Q: What does r2SCAN give for CrV$_{4}$ (R$\bar{3}$m) (ε_[0001] = -1%, uniaxial)?
A: The volume is 12.8 Å3/atom.

Task: estimate the PBEsol result for Co$_{3}$FeSi$_{2}$ (Cm) (Cm atomic arrangement with 38% mixed pairs).
Answer: volume 10.5 Å3/atom

Task: estimate the MACE-MPA-0 (machine-learned potential) result for AlGeLaPt (Cmcm) (ε_[010] = -1%, uniaxial).
Answer: volume 21.3 Å3/atom

Q: What does r2SCAN give for CdNiPdSc (P4$_{2}$/mmc)?
A: The volume is 16.3 Å3/atom.

Task: estimate the SevenNet-0 (machine-learned potential) result for Fe$_{5}$GaIn$_{2}$ (P4/mmm) (at 20 GPa) (remark: doubtful: it relaxed to a cell whose proportions differ from the given one's by over 8%).
Answer: volume 12.4 Å3/atom

Task: estimate the PBEsol result for Au$_{2}$PdSn$_{4}$ (R$\bar{3}$m).
Answer: volume 22.6 Å3/atom

Q: What does rigid-ion Morse (force field) give for Al$_{2}$Ca$_{2}$O$_{5}$ (Ima2) (at 2 GPa)?
A: The volume is 11.1 Å3/atom.

Q: What does PET-OMat-S (machine-learned potential) give for Ta3Co (Cmcm)?
A: The volume is 16.3 Å3/atom.

Q: What does r2SCAN+SOC give for Pd$_{5}$Ti$_{3}$ (P4/mmm) (at 15 GPa)?
A: The volume is 14.3 Å3/atom.

Task: estimate the r2SCAN+rVV10 result for SSe$_{7}$Sn$_{3}$Ti (Pm) (-0.8% (001) biaxial strain).
Answer: volume 24.9 Å3/atom

Q: What does BEEF-vdW give for CH5NO2 (Pc) (at 4 GPa)?
A: The volume is 7.9 Å3/atom.

In experiments on unstrained Bi2Se3 (R-3m), the volume is 28.38 Å³/atom (diffraction).
Task: estimate the HSE06+D3 result for paraguanajuatite (Bi$_{2}$Se$_{3}$) (ε_[11$\bar{2}$0] = -1%, uniaxial).
Answer: volume 29.0 Å3/atom

Q: What does PET-OMat-S+D3(BJ) (machine-learned potential) give for Cd$_{2}$Mn$_{2}$SSe$_{3}$ (P1)?
A: The volume is 25.6 Å3/atom.

Q: What does HSE06 give for CoO$_{3}$Sn (R$\bar{3}$) (ε_[0001] = -2%, uniaxial)?
A: The volume is 11.3 Å3/atom.

Q: What does PET-OMAD-S (machine-learned potential) give for BaBiAlS4 (C2/m)?
A: The volume is 27.6 Å3/atom.

Task: estimate the PBEsol result for Hg2PbBi5 (Cm) (+2.4% biaxial strain in the (010) plane).
Answer: volume 29.6 Å3/atom

As measured, CO2 (Pa-3) has a volume of 14.82 Å³/atom (150 K, diffraction).
Q: What does LDA give for CO$_{2}$ (R$\bar{3}$c)?
A: The volume is 12.1 Å3/atom.

Task: estimate the rev-vdW-DF2 result for S$_{8}$TaV$_{2}$W (Pmm2) (collinear AFM, moments changing sign from one (010) plane to the next).
Answer: volume 18.0 Å3/atom

Q: What does LDA give for TaAs (I41md)?
A: The volume is 16.7 Å3/atom.

In experiments on Mo2O7Y2 (Fd-3m), the volume is 12.17 Å³/atom (diffraction).
Q: What does PBEsol give for Mo$_{2}$O$_{7}$Y$_{2}$ (Fd$\bar{3}$m)?
A: The volume is 12.1 Å3/atom.

Task: estimate the LDA result for Sr4Sb2O (I4mm) (remark: doubtful).
Answer: volume 28.5 Å3/atom

Q: What does HSE06 give for BrCdCl$_{2}$Rb (P4/mmm) (ε_[001] = -1%, uniaxial)?
A: The volume is 30.3 Å3/atom.

Task: estimate the PBEsol result for Cl$_{6}$GaRb$_{2}$Tl (P4/mmm).
Answer: volume 29.6 Å3/atom

Q: What does PBEsol give for In$_{3}$Mg$_{2}$Sc (Cmmm)?
A: The volume is 21.6 Å3/atom.

Q: What does r2SCAN give for CaGe$_{4}$O$_{4}$ (I4$_{1}$/amd)?
A: The volume is 22.8 Å3/atom.

Q: What does LDA give for tetradymite-type Bi$_{2}$SeTe$_{2}$?
A: The volume is 31.2 Å3/atom.

Task: estimate the r2SCAN result for GaInLaPd$_{2}$Sc (Cm).
Answer: volume 21.3 Å3/atom

Task: estimate the PBEsol result for C$_{2}$Ge$_{7}$Sn (I$\bar{4}$m2) (ε_[100] = +1.5%, uniaxial).
Answer: volume 19.1 Å3/atom

Task: estimate the PBEsol result for CuH$_{3}$K (P6$_{3}$/mmc).
Answer: volume 12.6 Å3/atom

Q: What does PBEsol give for Sr5N2Se2 (C2/m) (+3% biaxial strain in the (001) plane)?
A: The volume is 26.7 Å3/atom.

Q: What does PBEsol give for Sn2Ge5Se7 (R-3m) (-1.5% biaxial strain in the (0001) plane)?
A: The volume is 22.4 Å3/atom.

Q: What does PET-OMat-S (machine-learned potential) give for CoGaNiTa (P$\bar{4}$2m)?
A: The volume is 13.3 Å3/atom.